Simulation summary

(100) monoclinic Cs₂TeSe₄ surface [C2/m]; r²SCAN+rVV10; surface energy 0.28 J/m²
Lu2Cu2In [P4/mbm]; r²SCAN+rVV10; net moment 0.00 μB per atom
rhombohedral ordered Zr₀.₇₅Ti₀.₂₅N [R3̄m]; r2SCAN meta-GGA; density 6.86 g/cm³; energy above competing phases 48 meV/atom; cohesive energy 7.02 eV/atom; states at Fermi level 0.34 per eV per atom
(110) quaternary Heusler MnCoNiSn surface [F4̄3m]; r2SCAN meta-GGA; work function 4.52 eV
clausthalite (lead selenide); r²SCAN+rVV10; shear modulus 30.6 GPa; Young's modulus 77 GPa [observed: shear modulus 26.2 GPa (isotropic average of measured elastic constants), Young's modulus 65.2 GPa (300 K, ultrasonic pulse-echo)]
(201) monoclinic BaSc₂F₈ surface [C2]; r2SCAN meta-GGA; ionization potential 9.26 eV
trigonal FeCo₄Al [P3m1]; r2SCAN meta-GGA; energy of formation -0.23 eV per atom
cubic MnIr₃ [Pm3̄m]; r²SCAN+DMFT at 600 K with a fixed double counting, paramagnetic; paramagnet's gap by DMFT 0.0 eV; largest instantaneous local moment along one axis by DMFT 2.56 μB; paramagnet's largest lasting local moment along one axis by DMFT 1.60 μB
tetragonal Li₃PaO₄ [I4/mmm]; r2SCAN meta-GGA; density 6.16 g/cm³; energy above competing phases -12 meV/atom; cohesive energy 5.69 eV/atom
defect chalcopyrite HgGa2S4 [I-4]; r2SCAN meta-GGA; density 4.85 g/cm³; energy above competing phases -28 meV/atom; cohesive energy 3.24 eV/atom [observed: density 5 g/cm³ (defect chalcopyrite)]
tetragonal FePd₆Au [P4/mmm]; r2SCAN meta-GGA; bulk modulus 180 GPa
hexagonal AuInO₂ [P6₃/mmc]; r2SCAN meta-GGA; volume 14.8 Å³ per atom